Calculated properties

- tetragonal Ba4Sr (space group No. 87): PET-MAD-S 1.6 (machine-learned potential) bulk modulus K 8 GPa
- orthorhombic PtNiGeSi (space group No. 25): PET-OMat-S (machine-learned potential) bulk modulus K 149 GPa
- rhombohedral La4Zr2SiO12 (space group No. 148): MACE-MPA-0 (machine-learned potential) bulk modulus K 157 GPa
- zinc-blende SnSi: DFT (PBEsol) bulk modulus K 61 GPa
- monoclinic Pt2Ni3Cu (space group No. 10): EAM (force field) bulk modulus K 192 GPa
- rhombohedral MgZn4S5 (space group No. 160): PET-OMat-S (machine-learned potential) bulk modulus K 66 GPa
- MgZnF4 (space group I41md): SevenNet-l3i5+D3(BJ) (machine-learned potential) bulk modulus K 99 GPa
- tetragonal CsErS4 (space group No. 125): MACE-MPA-0 (machine-learned potential) (remark: not the ground state) bulk modulus K 42 GPa
- luzonite AlGa3As4 (space group No. 215): DFT (PBEsol) bulk modulus K 70 GPa
- orthorhombic As3N5 (space group No. 44): DFT (PBEsol) bulk modulus K 91 GPa
- TaTiV2Si8 (space group C222): PET-OMat-S (machine-learned potential) bulk modulus K 167 GPa
- trigonal FeCoNi (space group No. 156): PET-OMat-S (machine-learned potential) bulk modulus K 187 GPa [experiment: FeCoNi (alloy, Fm-3m): bulk modulus = 177 GPa (from single-crystal sound velocities)]